First-principles data

- MgZnO2 (space group P-4m2, #115), silver-for-magnesium substitution (Ag_Mg), sublattice concentration 1/8: DFT-PBE theoretical widest gap near the Fermi level 1.045 eV, theoretical gap between filled and empty levels 0.147 eV [expt.: Mg0.5Zn0.5O (alloy): band gap 4.5 eV (film, metastable solid solution)]
- gold monobromide, selenium-for-bromine substitution (Se_Br) in a sheet, sublattice concentration 1/18: hybrid DFT (HSE06) (remark: doubtful: the cells may be in different spin or electronic states, so their differences needn't come from the stated change) theoretical widest gap near the Fermi level 2.280 eV
- beta-silicon nitride (space group P6_3/m, #176): DFT-PBEsol theoretical widest gap near the Fermi level 4.193 eV, theoretical gap between filled and empty levels 4.193 eV [expt.: Si3N4 (amorphous): band gap 5.0 eV (stoichiometric)]
- Mg2GeSiN4 (space group Pc, #7): HSEsol theoretical widest gap near the Fermi level 4.580 eV, theoretical gap between filled and empty levels 4.580 eV
- Li2TaNbO6 (space group R3, #146), neutral fluorine interstitial defect (F_i), 40-atom simulation cell: DFT-PBE theoretical widest gap near the Fermi level 3.220 eV, theoretical gap between filled and empty levels 0.000 eV
- Mg3ZnO4 (space group P-42m), under -1% of biaxial strain in the (001) plane: hybrid DFT (HSE06) theoretical widest gap near the Fermi level 4.292 eV, theoretical gap between filled and empty levels 4.292 eV
- Mg7ZnO8 (space group Cmmm, #65): hybrid DFT (HSE06) theoretical widest gap near the Fermi level 5.631 eV, theoretical gap between filled and empty levels 5.631 eV
- KSn2Cl5 (space group I4/mcm), In substituting for Sn, 25% In: DFT-PBE theoretical widest gap near the Fermi level 1.873 eV, theoretical gap between filled and empty levels 0.283 eV
- inverse spinel magnesium gallate (space group Imma, #74), indium-for-gallium substitution (In_Ga) (4-fold site), sublattice concentration 1/16: DFT-PBE theoretical widest gap near the Fermi level 2.351 eV, theoretical gap between filled and empty levels 2.351 eV
- SnGeSiN4 (space group P2_1/m, #11), boron-for-germanium substitution (B_Ge), B doping level: 25%: DFT (r2SCAN) theoretical widest gap near the Fermi level 1.848 eV, theoretical gap between filled and empty levels 0.074 eV
- molybdenum diselenide, niobium-for-molybdenum substitution (Nb_Mo) in a sheet, Nb doping level: 14.3%: DFT-PBE (remark: doubtful: the moment doesn't fit the electron count, so bands are partly filled on this k-mesh) theoretical widest gap near the Fermi level 1.482 eV, theoretical gap between filled and empty levels 0.000 eV
- 2H-SiC (space group P63mc), neutral Si vacancy, 48-atom cell: DFT (r2SCAN) (remark: doubtful: the cell isn't fully relaxed) theoretical widest gap near the Fermi level 1.179 eV, theoretical gap between filled and empty levels 0.568 eV [expt.: undoped SiC (2H, P63mc): band gap 3.3 eV (298 K, indirect, approximate)]
- rhombohedral graphite (C) (space group R-3m), N substituting for C, under -0.75% of biaxial strain in the (0001) plane, 1 in 32: rSCAN theoretical widest gap near the Fermi level 0.217 eV, theoretical gap between filled and empty levels 0.000 eV [expt.: undoped C (diamond, Fd-3m): band gap 5.47 eV]
- Ge5Si3 (space group P3m1), neutral Ge-on-Si antisite (site 2 of 3), 32-atom cell: RPBE theoretical widest gap near the Fermi level 0.296 eV, theoretical gap between filled and empty levels 0.296 eV
- In3GaSe2S2 (space group R3m, #160): DFT (LDA) theoretical widest gap near the Fermi level 0.425 eV, theoretical gap between filled and empty levels 0.425 eV
- CuPt-type InGaAs2: hybrid DFT (HSE06) theoretical widest gap near the Fermi level 0.614 eV, theoretical gap between filled and empty levels 0.614 eV [expt.: Ga0.5In0.5As (alloy, F-43m): band gap 0.75 eV]